| formula | space group | measured | functional | computed bandgap [eV] |
|---|---|---|---|---|
| K5AgP2 | R-3m | - | HSE06 | 1.72 |
| Pb5Te4Se | I4/mmm, No. 139 | - | r2SCAN+rVV10 | 0.71 |
| NaCaRh4 | F-43m, No. 216 | - | r2SCAN | 0.00 |
| Mn2Au2SnSb | P-4m2, No. 115 | - | r2SCAN | 0.00 |
| LiMnRhO4 | Imma | - | r2SCAN | 1.05 |
| OsAsTe | P21/c, No. 14 | - | HSE06 | 1.71 |
| Tl2TiO3 | Pnma, No. 62 | - | DD-r2SCANH with spin-orbit coupling | 3.32 |
| tellurium chloride pentafluoride | P-1, No. 2 | - | r2SCAN+D4 | 3.81 |
| Mg4ZnSnSb2 | R3m, No. 160 | - | vdW-DF-cx | 0.00 |
| palladium(II) bromide | C2/m, No. 12 | - | HSE06 | 1.70 |
| TiMo8Pt | Pmma, No. 51 | - | PBE | 0.00 |
| Fe3As | Pm-3m, No. 221 | - | r2SCAN | 0.00 |
| K2ZrAs2Se6 | P-3, No. 147 | - | HSE06 | 2.18 |
| RbAg2NbS4 | Pma2 | - | r2SCAN+rVV10 | 1.80 |
| CaWO4 | I41/a | - | HSE06 | 5.68 |
| CsHg5Cl11 | C2/m, No. 12 | - | PBE | 2.84 |
| cesium oxide | Pnma, No. 62 | Cs2O (R-3m): band gap = 2.0 eV | HSE06 | 1.97 |
| LaSbO3 | P21/c, No. 14 | - | HSE06 | 3.92 |
| CrO2(OH) | P1 | - | r2SCAN | 1.31 |
| TlBi2O4Br | P4/mmm | - | r2SCAN | 1.77 |
| CdCl2-type nickel iodide | - | band gap = 1.8 eV (single crystal, 100 K, photoconductivity) | HSE06 | 2.35 |
| LiInSi2N4 | Pc, No. 7 | - | HSE06 | 3.99 |
| CsAg3S2 | R-3m, No. 166 | - | HSE06 | 2.59 |
| Ni4CrCl10 | P-1, No. 2 | - | r2SCAN+U+rVV10 | 1.08 |